With r2SCAN meta-GGA, we obtain for orthorhombic beryllium zinc sulfide BeZn2S3 in Imm2, orthorhombic (under 9 GPa pressure) (remark: without LO-TO splitting) a highest Γ-point phonon frequency of 609 cm⁻¹.

Calculations on orthorhombic tungsten niobium vanadium carbide WNb2VC4 in Pmm2, orthorhombic with SevenNet-l3i5 (machine-learned potential) (remark: without LO-TO splitting) yield a highest Γ-point phonon frequency of 742 cm⁻¹.

Calculations on NaLuAs2O7 in C2 (on the lattice of NaScAs2O7) with r2SCAN meta-GGA (remark: without LO-TO splitting) yield a highest Γ-point phonon frequency of 949 cm⁻¹.

Calculations on tetragonal MgCu2GeTe4 in I-42m, tetragonal with vdW-DF-cx (remark: without LO-TO splitting) yield a highest Γ-point phonon frequency of 268 cm⁻¹.

With DFT (PBEsol), we obtain for cubic ZrAgSn intermetallic in F-43m, cubic (remark: without LO-TO splitting) a highest Γ-point phonon frequency of 180 cm⁻¹.

With DFT-LDA, we obtain for rhombohedral calcium lead telluride CaPbTe2 in R-3m, rhombohedral (remark: without LO-TO splitting) a highest Γ-point phonon frequency of 183 cm⁻¹.

Calculations on cubic titanium palladium germanide TiPdGe in F-43m, cubic with SevenNet-0+D3(BJ) (machine-learned potential) (remark: without LO-TO splitting) yield a highest Γ-point phonon frequency of 202 cm⁻¹.

With PBEsol+U, we obtain for cubic zinc telluride in F-43m, cubic (shear strain of +1.5% between the [001] and [110] directions) (remark: without LO-TO splitting) a highest Γ-point phonon frequency of 183 cm⁻¹. As measured, unstrained ZnTe (zinc blende, F-43m) has a highest zone-centre phonon of 177 cm⁻¹ (single crystal, 300 K, off-resonance Raman).

With optPBE-vdW, we obtain for LiN3 in I4/mcm (remark: without LO-TO splitting) a highest Γ-point phonon frequency of 2128 cm⁻¹. In the lab, LiN3 (C2/m) shows a highest zone-centre phonon of 2092 cm⁻¹ (infrared-active asymmetric azide stretch).

Calculations on monoclinic zinc metaborate in C2/c, monoclinic with HSE06 hybrid DFT (remark: without LO-TO splitting) yield a highest Γ-point phonon frequency of 1165 cm⁻¹.

With r2SCAN meta-GGA, we obtain for orthorhombic Ga2AlAsSb2 in Imm2, orthorhombic (remark: without LO-TO splitting) a highest Γ-point phonon frequency of 329 cm⁻¹.

With PET-OMAD-S (machine-learned potential), we obtain for tetragonal titanium lithium antimonide Ti2LiSb3 in P-4m2, tetragonal (remark: without LO-TO splitting) a highest Γ-point phonon frequency of 410 cm⁻¹.